Simulation summary

the learned potential PET-MAD, at its own relaxed structure and not DFT's gives GaB (space group #2) a MLIP-relaxed volume of 13.60 Å³ per atom, a formation energy from a machine learning potential at its own optimized geometries of 0.228 eV per atom and an energy relative to competing phases from a machine-learning potential at its own optimized geometries of 228 meV atom⁻¹. the learned potential PET-OMATPES, at its own relaxed structure and not DFT's gives SrMnN2 (space group #129) a MLIP-relaxed volume of 13.47 Å³ per atom, a formation energy from a machine learning potential at its own optimized geometries of -0.770 eV per atom and an energy relative to competing phases from a machine-learning potential at its own optimized geometries of 65 meV atom⁻¹. the learned potential PET-MAD, at its own relaxed structure and not DFT's predicts that Zn5In2O8 (space group #11) has a MLIP-relaxed volume of 12.46 Å³ per atom, a formation energy from a machine learning potential at its own optimized geometries of -1.683 eV per atom and an energy relative to competing phases from a machine-learning potential at its own optimized geometries of 43 meV atom⁻¹. the learned potential PET-MAD, at its own relaxed structure and not DFT's predicts that RuSi2 (space group #11) has a MLIP-relaxed volume of 14.62 Å³ per atom, a formation energy from a machine learning potential at its own optimized geometries of -0.398 eV per atom and an energy relative to competing phases from a machine-learning potential at its own optimized geometries of 153 meV atom⁻¹. As measured, RuSi2 (phase not stated) has a formation enthalpy of -16 kcal/mol, or -0.231 eV/atom (298 K). the learned potential PET-MAD, at its own relaxed structure and not DFT's gives SrY2O4 (space group #63) a MLIP-relaxed volume of 14.90 Å³ per atom, a formation energy from a machine learning potential at its own optimized geometries of -3.614 eV per atom and an energy relative to competing phases from a machine-learning potential at its own optimized geometries of 30 meV atom⁻¹. As measured, SrY2O4 (Pnma) has a volume of 14.58 Å³/atom (diffraction). the learned potential PET-MAD, at its own relaxed structure and not DFT's gives Ag2PtZrO5 (space group C2) a MLIP-relaxed volume of 13.14 Å³ per atom, a formation energy from a machine learning potential at its own optimized geometries of -1.387 eV per atom and an energy relative to competing phases from a machine-learning potential at its own optimized geometries of 137 meV atom⁻¹. the learned potential PET-MAD, at its own relaxed structure and not DFT's gives Ga7Ta3O6 (space group #12) a MLIP-relaxed volume of 16.50 Å³ per atom, a formation energy from a machine learning potential at its own optimized geometries of -1.495 eV per atom and an energy relative to competing phases from a machine-learning potential at its own optimized geometries of 164 meV atom⁻¹. the learned potential PET-MAD, at its own relaxed structure and not DFT's gives PdRu2O4 (space group #62) a MLIP-relaxed volume of 10.72 Å³ per atom, a formation energy from a machine learning potential at its own optimized geometries of -0.665 eV per atom and an energy relative to competing phases from a machine-learning potential at its own optimized geometries of 348 meV atom⁻¹.